First-principles data

Crystal	Space group	Case	Theory	Remark	Result	experiment
fcc Ni	-	+2.25% shear strain between [110] and [001]	GGA-PBE	-	density of states within about 0.2 eV of the Fermi level 1.692 states/eV per atom; mean Fermi velocity 2.748 10⁵ m/s; spin polarisation near the Fermi level -79.58 %; largest spin moment on one atom 0.627 μB; energy relative to the unstrained cell 2.275 meV/atom; shear stress 2.966 GPa	unstrained Ni (Fm-3m): ordered moment = 0.62 μB (for Ni, neutron scattering)
NbMoNi4Al2	P4/mmm	+3% shear strain between [001] and [100]	GGA-PBEsol	-	density of states within about 0.2 eV of the Fermi level 0.611 states/eV per atom; energy relative to the unstrained cell 3.687 meV/atom; shear stress 3.097 GPa	-
HgAl2CSi	P3m1	at 3 GPa	GGA-PBEsol	doubtful	density of states within about 0.2 eV of the Fermi level 0.352 states/eV per atom	-
HfTi2Nb2N5	R3m	-	r2SCAN meta-GGA	-	density of states within about 0.2 eV of the Fermi level 0.368 states/eV per atom	-
TiCu	P-6m2	-2.4% biaxial strain in the (0001) plane	r2SCAN meta-GGA	-	density of states within about 0.2 eV of the Fermi level 0.909 states/eV per atom; mean Fermi velocity 3.446 10⁵ m/s	-
Re2S3Se	P3m1	-	PBE+D3(BJ)	-	density of states within about 0.2 eV of the Fermi level 0.791 states/eV per atom	-
LiRh2As	Fm-3m	at 12 GPa	r2SCAN meta-GGA	-	density of states within about 0.2 eV of the Fermi level 0.482 states/eV per atom; mean Fermi velocity 3.240 10⁵ m/s	-
fluorite-type SnO2	Fm-3m	-	GGA-PBE	doubtful	density of states within about 0.2 eV of the Fermi level 0.010 states/eV per atom	-